Simulation summary

DFT (PBEsol) run on Rb₂AsF₅ [I4mm], same cell size and shape as Cs₂AsF₅ (remark: without LO-TO splitting) finished: top optical phonon = 594 cm⁻¹
LC-ωPBE run on CdPtNbLi [F4̄3m] (remark: without LO-TO splitting) finished: top optical phonon = 432 cm⁻¹
PET-OMAD-S (machine-learned potential) run on anticotunnite dimagnesium germanide (remark: without LO-TO splitting) finished: top optical phonon = 289 cm⁻¹
r2SCAN meta-GGA run on Al₂CdTe₄ [P4̄2m] (remark: without LO-TO splitting) finished: top optical phonon = 349 cm⁻¹
PET-MAD-S 1.6 (machine-learned potential) run on GaIn₂Zr [I4/mmm] (remark: without LO-TO splitting) finished: top optical phonon = 191 cm⁻¹
HSE06 hybrid DFT run on InSc₂Li [Cmcm] (remark: without LO-TO splitting) finished: top optical phonon = 357 cm⁻¹
HSE06 hybrid DFT run on zinc monoxide (ZnO), -1% isotropic strain within the (101̄0) plane (remark: without LO-TO splitting) finished: top optical phonon = 553 cm⁻¹ [experiment: ZnO (P63mc): highest zone-centre phonon = 552 cm⁻¹ (the silent B1 mode, at 10 K, by inelastic neutron scattering, on a single crystal)]
HSE06 hybrid DFT run on Rb2Cu2HfS4 [C222], -1.5% uniaxial strain along [001] (remark: without LO-TO splitting) finished: top optical phonon = 390 cm⁻¹
PET-OMAD-S (machine-learned potential) run on In₄N₂PAs [Pm] (remark: without LO-TO splitting) finished: top optical phonon = 484 cm⁻¹
HSE06 hybrid DFT run on NiFe₅ [P4/mmm] (remark: not the ground state; without LO-TO splitting) finished: top optical phonon = 272 cm⁻¹
DFT (PBEsol) run on Rh2O3(II)-type diindium trioxide (remark: without LO-TO splitting) finished: top optical phonon = 598 cm⁻¹ [experiment: In2O3 (cubic bixbyite, Ia-3): highest zone-centre phonon = 628 cm⁻¹ (powder, 300 K, Raman scattering)]
HSE06+D3 run on SeS [P1], -1.5% biaxial strain in the (010) plane (remark: without LO-TO splitting) finished: top optical phonon = 483 cm⁻¹
HSE06 hybrid DFT run on hcp aluminium [P6₃/mmc] (remark: without LO-TO splitting) finished: top optical phonon = 308 cm⁻¹
r2SCAN meta-GGA run on FrLiCdTeSe [C2221] (remark: doubtful: two programs disagree under PBEsol; without LO-TO splitting) finished: top optical phonon = 307 cm⁻¹
DFT (PBEsol) run on V2B3 [Cmcm] (remark: without LO-TO splitting) finished: top optical phonon = 943 cm⁻¹
r²SCAN+D3(BJ) run on Sn₃TiSSe₇ [P3m1] (remark: without LO-TO splitting) finished: top optical phonon = 327 cm⁻¹